MgMnP2O7 (P-1); r²SCAN+U shifted to the HSE06 gap; n(589 nm) at 26° from c: 1.64; real part of the refractive index at 589 nm with the electric field 37° off the b axis: 1.66; index of refraction at 589 nm along a principal axis tilted 27° from a: 1.67
BaInF6 (P2/c); r²SCAN shifted to the HSE06 gap; n(589 nm) at 42° from c: 1.52; real part of the refractive index for E ∥ b at 589 nm: 1.55; index of refraction at 589 nm along a principal axis tilted 34° from a: 1.92
C9H10O2 (P21); r²SCAN+rVV10 shifted to the HSE06 gap; real part of the refractive index for E ∥ b at 589 nm: 1.64; index of refraction at 589 nm along a principal axis tilted 8° from a: 1.74; refractive index (589 nm, nearly ⊥ ab plane): 1.84
PuNbO6 (R-3); r²SCAN shifted to the HSE06 gap; ordinary index no at 589 nm (E ⊥ c): 3.06; index of refraction for c-polarized light (589 nm): 3.10
NiTeS (Pmn21); r²SCAN shifted to the HSE06 gap; real part of the refractive index for E ∥ a at 589 nm: 2.76; real part of the refractive index for E ∥ b at 589 nm: 3.82; index of refraction for c-polarized light (589 nm): 2.91
BaAg2SnSe2S2 (C2); r²SCAN+rVV10 shifted to the HSE06 gap; real part of the refractive index for E ∥ b at 589 nm: 2.64; index of refraction at 589 nm along a principal axis tilted 16° from a: 2.87; n(589 nm) at 27° from c: 2.92
NOClF4 (I4cm); r²SCAN+rVV10 shifted to the HSE06 gap; ordinary index no at 589 nm (E ⊥ c): 1.76; index of refraction for c-polarized light (589 nm): 1.92
NiCO3 (R-3c); r²SCAN+U shifted to the HSE06 gap; ordinary index no at 589 nm (E ⊥ c): 1.92; index of refraction for c-polarized light (589 nm): 1.69; vs measured: refractive index 1.93 (at 589 nm, in the basal plane, optical examination in visible light), refractive index 1.721 (calcite type, at 589 nm, along c)
NaOH·H2O (Pbca); r²SCAN+rVV10 shifted to the HSE06 gap; real part of the refractive index for E ∥ a at 589 nm: 1.48; real part of the refractive index for E ∥ b at 589 nm: 1.46; index of refraction for c-polarized light (589 nm): 1.50
Na3P3O6N3H3·H2O (C2); r²SCAN shifted to the HSE06 gap; n(589 nm) at 41° from c: 1.58; real part of the refractive index for E ∥ b at 589 nm: 1.58; index of refraction at 589 nm along a principal axis tilted 27° from a: 1.61
YIrO4 (P21/c); r²SCAN shifted to the HSE06 gap; real part of the refractive index for E ∥ b at 589 nm: 2.81; index of refraction at 589 nm along a principal axis tilted 33° from a: 3.64; n(589 nm) at 41° from c: 4.04
C15H10ClN3O5 (P-1); r²SCAN+rVV10 shifted to the HSE06 gap; real part of the refractive index at 589 nm with the electric field 49° off the b axis: 1.61; index of refraction at 589 nm along a principal axis tilted 40° from a: 2.14; n(589 nm) at 25° from c: 2.40